{"formula": "CoAg₂F₅", "sg": "C2/c", "xc": "r2SCAN", "net magnetization [Bohr magnetons per atom]": 0.00}
{"formula": "3C-carborundum", "case": "+1.5% biaxial strain in the (001) plane", "measured": "unstrained SiC (3C, F-43m): band gap = 2.36 eV (300 K)", "xc": "GW (G0W0 from PBE)", "calculated bandgap [eV]": 1.87}
{"formula": "Ni₃Pd₂PtFe₂", "sg": "Pmm2", "case": "on the lattice of Fe2CoPd2Ni3", "xc": "LDA", "net magnetization [Bohr magnetons per atom]": 1.11}
{"formula": "Ti3Mn3InBi", "sg": "Amm2", "xc": "PET-OMat-S (machine-learned potential)", "compression modulus [GPa]": 73}
{"formula": "Sc3RuC4", "sg": "Immm", "measured": "volume = 11.51 Å³/atom (293 K, diffraction)", "xc": "MACE-MPA-0 (machine-learned potential)", "mean atomic volume [Å^3/atom]": 11.5}
{"formula": "LaPt5", "sg": "P6/mmm", "case": "-3% biaxial strain in the (0001) plane", "measured": "unstrained LaPt5 (P6/mmm): a = 5.393, c = 4.381 Å (polycrystal, X-ray diffraction)", "xc": "PBEsol", "a-axis length [Å]": 5.221, "cell parameter along the c axis [Å]": 4.472, "theoretical density [g/cc]": 17.53, "average nearest-neighbor distance [Å]": 2.707, "shortest Pt–neighbor distance in the first coordination shell [Å]": 2.611, "longest Pt–X distance (X = first-shell neighbor) [Å]": 2.697}
{"formula": "B2 RuTi", "sg": "Pm-3m", "xc": "PBE", "N(E) within ~0.2 eV of EF [states/eV per atom]": 0.256, "mean magnitude of the group velocity on the Fermi surface [10⁵ m/s]": 7.063}
{"formula": "molybdenum", "case": "at 20 GPa", "xc": "TPSS", "N(E) within ~0.2 eV of EF [states/eV per atom]": 0.598, "mean magnitude of the group velocity on the Fermi surface [10⁵ m/s]": 8.463}
{"formula": "GeBiSbSe₄", "case": "sheet, +1.2% biaxial strain in its plane", "xc": "PBEsol", "remark": "doubtful", "electron work function [eV]": 5.71}
{"formula": "InGaN2", "sg": "R3m", "xc": "SevenNet-0 (machine-learned potential)", "mean atomic volume [Å^3/atom]": 13.9}
{"formula": "MgGaAlO₄", "sg": "R3m", "xc": "PBE", "mean atomic volume [Å^3/atom]": 10.6}
{"formula": "HgCs₂Se", "sg": "Fm-3m", "xc": "PET-OMAD-S+D3(BJ) (machine-learned potential)", "ΔHf [eV atom⁻¹]": -0.80}
{"formula": "InSc₂N₃", "sg": "C2/m", "case": "-0.8% biaxial strain in the (001) plane", "xc": "LDA", "calculated bandgap [eV]": 0.74}
{"formula": "Cr₂NbTa₃N₆", "sg": "Pm", "case": "spins alternating (001) planes", "xc": "PBE", "net magnetization [Bohr magnetons per atom]": 0.01}
{"formula": "Co₃NiSi₈", "sg": "Cmmm", "xc": "PBEsol", "theoretical density [g/cc]": 5.067, "average nearest-neighbor distance [Å]": 2.295, "a-axis length [Å]": 7.539, "cell length b [Å]": 10.65, "cell parameter along the c axis [Å]": 3.758, "avg. NN distance at the Ni site (8 neighbors) [Å]": 2.328}
{"formula": "Ag₈S", "sg": "Immm", "case": "started as Immm", "xc": "r2SCAN", "mean atomic volume [Å^3/atom]": 19.4}